DFT results

According to r²SCAN, trigonal selenium (P3221, no. 154) (remark: doubtful: it includes the strain energy of another functional's geometry) has an E − E(P21/c) of -0.38 meV/atom.
Experiment gives LaScO3 (Pnma) a volume of 13.31 Å³/atom (diffraction). At the MACE-MPA-0 (machine-learned potential) level, LaScO3 (lanthanum scandate) (Pmm2, no. 25) shows a volume per atom of 15.2 Å³ per atom.
According to SevenNet-0 (machine-learned potential), Cu2NbTi (P4mm, no. 99) has a G_H of 27.54 GPa, an E_Hill of 78.24 GPa, an elastic stiffness coefficient c11 of 185.4 GPa, an elastic stiffness coefficient c12 of 171.3 GPa, an elastic stiffness coefficient c13 of 152.3 GPa and an elastic stiffness coefficient c33 of 169.3 GPa.
According to LDA, LaVS4 (P2/m) (on the lattice of LaVSe4) has a density of states N(E) averaged over approximately E_F ± 0.2 eV of 0.669 states/eV per atom, a spin polarisation in the vicinity of the Fermi level of 86.58 % and a largest local magnetic moment (spin contribution) of 2.068 Bohr magnetons.
At the LDA level, CoIrSi2 (Pmc21, no. 26) shows a density of states N(E) averaged over approximately E_F ± 0.2 eV of 0.345 states/eV per atom.
At the WC level, Ni2GeSi (P21/c) shows a density of states N(E) averaged over approximately E_F ± 0.4 eV of 0.310 states/eV per atom.
At the PBE level, CdHfP2 (R3m) (at 1 GPa) shows an electron band mass of 0.99 m0.
At the PBE level, PdCo (R-3m, no. 166) (uniaxially strained by +2.25% along [0001]) shows an a-axis lattice constant of 2.667 Å, a c lattice constant of 13.18 Å, a mass per unit volume of 10.15 g/cm³, an average nearest-neighbor distance ⟨d_NN⟩ of 2.667 Å, a smallest first-neighbour distance of cobalt of 2.667 Å and a distance from Co to its farthest first-shell neighbor of 2.682 Å.